Computed values

* NiCoMnFe in Pmmm: PBE density 7.985 g/cm³, mean distance to the nearest neighbour 2.478 Å, lattice constant a 2.920 Å, lattice constant b 4.003 Å, lattice constant c 4.063 Å, mean distance from the Co site to its 12 nearest neighbours 2.610 Å
* Pt in Fm-3m: PBEsol density of states within about 0.2 eV of the Fermi level 1.780 states/eV per atom, mean Fermi velocity 4.322 10⁵ m/s, shear modulus (Hill average) 64.80 GPa, Young's modulus (Hill average) 180.7 GPa, elastic constant C11 351.8 GPa, elastic constant C12 251.7 GPa [measured: shear modulus 63.12 GPa (298 K), Young's modulus 168 GPa (isotropic), C11 346.7 GPa (cubic, single crystal), C12 245.8 GPa (single crystal, 300 K, inelastic X-ray scattering)]
* MnCu2In in Fm-3m: LDA computed band gap 0.00 eV
* Zr$_2$CO in Imma: PBE formation energy -1.79 eV/atom